Q: What does r²SCAN give for K1 Li1 Mg1 Te2 (space group P3m1) (remark: without LO-TO splitting)?
A: The top optical phonon is 307 cm-1.

Task: estimate the HSE06 result for Cs4 Sb2 Zn1 (space group R-3m) (on the lattice of Fr4ZnSb2) (remark: without LO-TO splitting).
Answer: top optical phonon 267 cm-1

Q: What does PET-OMat-S (machine-learned potential) give for B2 Ti1 V1 (space group Amm2) (at 10 GPa) (remark: without LO-TO splitting)?
A: The top optical phonon is 808 cm-1.

Task: estimate the r2SCAN+D3(BJ) result for Mo1 S2 Te2 Ti1 (space group P3m1) (remark: without LO-TO splitting).
Answer: top optical phonon 402 cm-1

Q: What does SevenNet-0 (machine-learned potential) give for Ag1 In1 O8 S2 (space group C2/m) (remark: without LO-TO splitting)?
A: The top optical phonon is 1172 cm-1.

Q: What does HSE06 give for Cd2HgMgTe4 (space group Pmm2) (remark: without LO-TO splitting)?
A: The top optical phonon is 252 cm-1.

Task: estimate the PBEsol result for Al2 K2 Se3 Te1 (space group C2) (on the lattice of Ag2Al2Se3Te) (remark: without LO-TO splitting).
Answer: top optical phonon 419 cm-1

Q: What does PBEsol give for Ag2 Pd1 Y3 (space group P-3m1) (on the lattice of Y3PdZn2) (remark: without LO-TO splitting)?
A: The top optical phonon is 164 cm-1.

Task: estimate the optB88-vdW result for Pd1 Se2 (space group P21/c) (-1% biaxial strain in the (001) plane) (remark: without LO-TO splitting).
Answer: top optical phonon 235 cm-1
When unstrained Pd1 Se2 (orthorhombic puckered pentagonal layered, Pbca) is measured, the highest zone-centre phonon is 271.5 cm⁻¹ (300 K, Raman).

Q: What does PBEsol+D3 give for F3 I1 (space group Cmc21) (remark: doubtful; without LO-TO splitting)?
A: The top optical phonon is 548 cm-1.

Q: What does HISS+SOC give for Bi1 Cl6 Li1 (space group P312) (remark: without LO-TO splitting)?
A: The top optical phonon is 304 cm-1.

Q: What does PBEsol give for Al8 La3 Sr1 (space group P3m1) (remark: without LO-TO splitting)?
A: The top optical phonon is 305 cm-1.